Calculated properties

- Ca2CdO3 (space group P-3m1), lattice parameters set to Ca2MgO3 values: evGW0@r²SCAN calculated smallest direct gap 5.269 eV
- CdHg5SSe5 (space group P3m1): SOGGA11 calculated smallest direct gap 0.237 eV
- C4H6Cl10Ge4 (space group P-1), +1% strain along [010], no Poisson relaxation: HISS calculated smallest direct gap 6.019 eV
- ZnTe (space group R3m): GGA-PBEsol calculated smallest direct gap 1.254 eV; vs experiment: ZnTe (F-43m): band gap 2.39 eV (2 K)